DFT results

hexagonal ZrAs (P6$_{3}$mc) / PBEsol / V/N 25.9 A^3/atom [experiment: ZrAs (P63/mmc): volume 20.16 Å³/atom (diffraction)]
SrPdTe (P-6m2) / AM05+SOC / V/N 26.1 A^3/atom
orthorhombic AgNCO (Cmcm), -1% equibiaxial strain in (100) / MACE-MPA-0+D3(BJ) (machine-learned potential) / V/N 15.5 A^3/atom
cubic PdIn (Pm$\bar{3}$m) / r2SCAN / V/N 17.4 A^3/atom
tetragonal Na$_{3}$SbSe$_{4}$ (I$\bar{4}$2m) / PBEsol / formation energy -0.63 eV/atom
orthorhombic RbKPdBr$_{4}$ (Pmmm) / rSCAN / V/N 35.7 A^3/atom
hexagonal close-packed Pb / N12 / DOS within ~0.2 eV of E$_{F}$ 0.554 states/eV per atom / average Fermi velocity 11.55 10⁵ m/s
orthorhombic TaNbAsP (Pmm2), -1% equibiaxial strain in (001) / r²SCAN-L / theoretical E$_{gap}$ 0.00 eV